Calculated properties

[PBE] FeScLa₂O₆ (P4/mmm): volume = 12 Å³/atom
[r2SCAN+rVV10] 2H-WS2 (P63/mmc): volume = 18 Å³/atom; vs lab value: volume = 17.68 Å³/atom (diffraction)
[LDA] ordered SnHf₀.₅Zr₀.₅O₃ (P4/mmm): volume = 14 Å³/atom
[PBE] ordered InP₀.₂₅As₀.₇₅ (Cmm2), +2.4% biaxial strain in the (100) plane: volume = 30 Å³/atom